cubic BiTe (bismuth monotelluride) [Fm-3m] | TM | V/N 32.8 Å3/atom [measured: volume = 33.85 Å³/atom (diffraction)]
cubic ordered Sc0.75Al0.25N [Pm-3m], -2.25% uniaxial deformation along [001], cell otherwise fixed | DFT-HSE06 | average nearest-neighbor distance ⟨dNN⟩ 2.156 angstrom | smallest first-neighbour distance of aluminum 2.156 angstrom | longest Al bond length in the first coordination shell 2.205 angstrom
monoclinic Ge2BiInTe5 [Cm] | DFT-HSE06 | calculated electronic band gap 0.58 eV
orthorhombic Al3B2P5 [Imm2] | DFT-r2SCAN | unit-cell parameter a 3.573 angstrom | lattice parameter b 18.40 angstrom | c-axis lattice parameter 5.077 angstrom | D_calc 2.561 g/cm^3 | average nearest-neighbor distance ⟨dNN⟩ 2.124 angstrom
orthorhombic In2AgBaGe [Imm2] | DFT-HSE06 | DOS near EF (about ±0.2 eV) 0.217 states/eV per atom
rhombohedral ZnSc2O4 [R3m] | DFT-PBEsol | calculated electronic band gap 2.76 eV
monoclinic WAs2 (tungsten diarsenide) [C2/m], +3% strain applied along the [010] axis | DFT-PBEsol | DOS near EF (about ±0.2 eV) 0.412 states/eV per atom | strain energy 8.943 meV per atom | stress along the uniaxial loading direction (positive for tension) 5.356 GPa
rhombohedral AgAuMgBa [R3m] | DFT-HSE06 | V/N 28.3 Å3/atom
rutile iridium dioxide, +2% uniaxial deformation along [110], cell otherwise fixed | SevenNet-0 (machine-learned potential) | strain energy 5.671 meV per atom | stress along the uniaxial loading direction (positive for tension) 8.210 GPa
tetragonal Nb3W5 [P-4m2] | DFT-HSE06 (remark: doubtful) | DOS near EF (about ±0.2 eV) 0.725 states/eV per atom
rhombohedral AgNi2Co [R-3m] | DFT-r2SCAN | magnetization M 0.82 Bohr magnetons per atom
tetragonal ordered CdSe0.25Te0.75 [P-4m2] | DFT-HSE06 | calculated electronic band gap 1.43 eV
TiCr2CN2 [P3m1] | DFT-PBEsol | DOS near EF (about ±0.2 eV) 0.535 states/eV per atom | DOS spin polarization near EF -7.85 % | modulus of rigidity (Hill average) 209.8 GPa | Young's modulus (Voigt–Reuss–Hill average) 520.1 GPa | elastic stiffness constant C11 563.4 GPa | elastic stiffness constant C12 215.8 GPa
hexagonal IrNaS2 [P6_3/mmc] | DFT-r2SCAN | hole effective mass (harmonic mean over directions) 1.057 m_e
rhombohedral ordered In0.6Al0.4As0.4Sb0.6 [R3m] | SevenNet-0+D3(BJ) (machine-learned potential) | lowest q = 0 optical phonon frequency ν_opt (minus sign if imaginary) 23.28 cm^-1
RbK2InCl4 [P2/m] | DFT (LDA) (remark: doubtful) | hole effective mass (harmonic mean over directions) 3.628 m_e
hexagonal SnCu3 [P6_3/mmc] | DFT-HSE06 (remark: doubtful) | DOS near EF (about ±0.2 eV) 0.193 states/eV per atom
K2TeS2 [Cmc21] | DFT-HSE06 | V/N 30.2 Å3/atom
SrAl2TeSe3 [Aem2] | LC-ωPBE (remark: doubtful: it includes the strain energy of another functional's geometry) | ΔE_mix vs. P4/nbm SrAl2Te4 and P4/nbm SrAl2Se4 16.79 meV per atom
rhombohedral ordered MoS0.5SeTe0.5 [R3m], (0001) biaxial strain, ε∥ = +2.4%, ε⊥ = 0 | r²SCAN+D3(BJ)-ATM | strain energy 16.18 meV per atom | avg. in-plane stress (+ = tension) 4.873 GPa
La2ScSnN [P4/mmm] | vdW-DF (remark: doubtful: the average over energy may be far from the value at the Fermi level itself, and can even change the other way) | DOS near EF (about ±0.2 eV) 0.973 states/eV per atom
orthorhombic ordered Mg0.2Zn0.8Se0.8Te0.2 [Imm2] | DFT-PBEsol | lowest q = 0 optical phonon frequency ν_opt (minus sign if imaginary) 42.08 cm^-1
monoclinic ordered Ba0.5Sr0.5In2O4 [Pm] | AK13 | me* 0.50 m_e
tetragonal ordered Sc0.5Ga0.25Al0.25N [I-4], under biaxial strain of +0.8% in the (001) plane | DFT-HSE06 | calculated electronic band gap 3.98 eV